First-principles data

According to DFT (PBEsol), Y2GaAlN4 in P2/m has a mean atomic volume of 12 Å³ per atom. At the DFT (r2SCAN) level, NbW2Ta in P2/m (-0.8% biaxial strain parallel to (001)) shows a mean atomic volume of 17 Å³ per atom. At the DFT (PBE) level, VMoCo2Si2 in P-4m2 (pressurized to 3 GPa) shows a mean atomic volume of 14 Å³ per atom. According to DFT (PBEsol), MnCoAl2 in P4/mmm (+1.2% biaxial strain parallel to (110)) has a mean atomic volume of 12 Å³ per atom. According to LAK, Sr2TiSnO6 in Fm-3m has a mean atomic volume of 13 Å³ per atom. According to PET-OMAD-S (machine-learned potential), SnWO5 in I4mm has a mean atomic volume of 19 Å³ per atom. At the DFT (PBEsol) level, elpasolite Na2LiAlH6 (+2% axial strain in the [110] direction) shows a mean atomic volume of 10 Å³ per atom. According to DFT (r2SCAN), PtCu2Al3 in Fmm2 (pressurized to 3 GPa) has a mean atomic volume of 14 Å³ per atom. At the DFT (PBEsol) level, Ga3Al3As2Sb4 in Cm (-1.6% biaxial strain in the (100) plane) shows a mean atomic volume of 26 Å³ per atom. According to PBE+D3(BJ), NaGaSSe in P3m1 has a mean atomic volume of 25 Å³ per atom. At the DFT (PBE) level, LaPd2 in P6/mmm shows a mean atomic volume of 23 Å³ per atom. In experiments on Ir2Al9 (P21/c), the volume is 16.23 Å³/atom (diffraction). At the PET-OMat-S (machine-learned potential) level, Ir2Al9 in P21/c shows a mean atomic volume of 16 Å³ per atom. At the DFT (PBE) level, HfTaNi6 in P-6m2 shows a mean atomic volume of 13 Å³ per atom. According to PET-OMat-S (machine-learned potential), TiTaNb5Ru7 in Amm2 has a mean atomic volume of 16 Å³ per atom. At the Tersoff (force field) level, SiGe in R-3m shows a mean atomic volume of 21 Å³ per atom. Measurements on LiMg2Ga (Fm-3m) find a volume of 17.72 Å³/atom (diffraction). According to vdW-DF-C09, LiMg2Ga in Fm-3m has a mean atomic volume of 18 Å³ per atom. At the DFT (LDA) level, In2GaAlO6 in Cm (+1% biaxial strain parallel to (001)) shows a mean atomic volume of 11 Å³ per atom. At the MACE-MPA-0 (machine-learned potential) level, chalcopyrite MgSiN2 in I-42d (+0.75% biaxial strain in the (001) plane) shows a mean atomic volume of 11 Å³ per atom. According to PET-OMat-S (machine-learned potential), PdCo3 in P4/mmm has a mean atomic volume of 12 Å³ per atom. In the lab, SnO (Cmc21) shows a volume of 19.88 Å³/atom (diffraction). At the DFT (LDA) level, SnO in Cmc21 (remark: doubtful: it relaxed to a cell whose proportions differ from the given one's by over 8%) shows a mean atomic volume of 16 Å³ per atom. As measured, unstrained BaNi2P2O8 (R-3) has a volume of 11.91 Å³/atom (diffraction). At the DFT (PBEsol) level, BaNi2P2O8 in R-3 (+1% biaxial strain parallel to (10-10)) shows a mean atomic volume of 12 Å³ per atom. At the DFT (PBE) level, GeSi2N4 in Cc (+1% biaxial strain parallel to (010)) shows a mean atomic volume of 11 Å³ per atom. According to DFT (r2SCAN), Sn5Ge11 in P3m1 has a mean atomic volume of 27 Å³ per atom. According to revPBE+D3(BJ), In2Ga2PAs2Sb in Pmm2 (+0.8% axial strain in the [001] direction) has a mean atomic volume of 26 Å³ per atom.